## Ba2Ni3Ga5 (space group Ibam)
r²SCAN results
bare conduction-electron plasma energy Ep: 2.90 eV
smallest eigenvalue of the unscreened plasma frequency tensor: 2.09 eV
lowest volume plasmon energy Ep: 11.60 eV
quasi-static Q_LSPR (−ε1/ε2) at 633 nm: 0.32
opaque-surface solar absorptance α_sol: 41 %
T_vis of a 10 nm film: 33 %

## PtSi (space group R-3m)
r²SCAN results
bare conduction-electron plasma energy Ep: 7.74 eV
smallest eigenvalue of the unscreened plasma frequency tensor: 7.10 eV
lowest volume plasmon energy Ep: 18.84 eV
quasi-static Q_LSPR (−ε1/ε2) at 633 nm: 0.53
opaque-surface solar absorptance α_sol: 31 %
T_vis of a 10 nm film: 31 %
lab value: PtSi (Pnma): plasma energy = 3.69 eV (film, IR ellipsometry)

## Ti2WGe2 (space group #127)
r²SCAN results
bare conduction-electron plasma energy Ep: 2.48 eV
smallest eigenvalue of the unscreened plasma frequency tensor: 2.40 eV
lowest volume plasmon energy Ep: 19.83 eV
opaque-surface solar absorptance α_sol: 45 %
T_vis of a 10 nm film: 26 %
hyperbolic spectral bandwidth Δ(ħω): 0.00 eV

## Au8Sn2Bi (space group C2/m)
r²SCAN results
bare conduction-electron plasma energy Ep: 5.14 eV
smallest eigenvalue of the unscreened plasma frequency tensor: 4.44 eV
lowest volume plasmon energy Ep: 10.26 eV
quasi-static Q_LSPR (−ε1/ε2) at 633 nm: 1.0
opaque-surface solar absorptance α_sol: 26 %
T_vis of a 10 nm film: 22 %

## CaRh2GaSi (space group P4/nmm)
r²SCAN results
bare conduction-electron plasma energy Ep: 4.47 eV
smallest eigenvalue of the unscreened plasma frequency tensor: 4.01 eV
lowest volume plasmon energy Ep: 14.51 eV
quasi-static Q_LSPR (−ε1/ε2) at 633 nm: 0.50
opaque-surface solar absorptance α_sol: 37 %
T_vis of a 10 nm film: 30 %

## AgSn2GeTe4 (space group #10)
r2SCAN+rVV10 results
bare conduction-electron plasma energy Ep: 3.44 eV
smallest eigenvalue of the unscreened plasma frequency tensor: 3.17 eV
lowest volume plasmon energy Ep: 15.15 eV
quasi-static Q_LSPR (−ε1/ε2) at 633 nm: 0.16
opaque-surface solar absorptance α_sol: 36 %
T_vis of a 10 nm film: 15 %

## SrCaFeO4 (space group #107)
r2SCAN+U results
bare conduction-electron plasma energy Ep: 2.51 eV
smallest eigenvalue of the unscreened plasma frequency tensor: 0.79 eV
lowest volume plasmon energy Ep: 1.49 eV
width of the transparency window above the plasmon: 1.02 eV
opaque-surface solar absorptance α_sol: 72 %
T_vis of a 10 nm film: 78 %

## HfPtAu (space group #123)
r²SCAN results
bare conduction-electron plasma energy Ep: 4.35 eV
smallest eigenvalue of the unscreened plasma frequency tensor: 3.49 eV
lowest volume plasmon energy Ep: 11.70 eV
opaque-surface solar absorptance α_sol: 55 %
T_vis of a 10 nm film: 35 %
hyperbolic spectral bandwidth Δ(ħω): 0.00 eV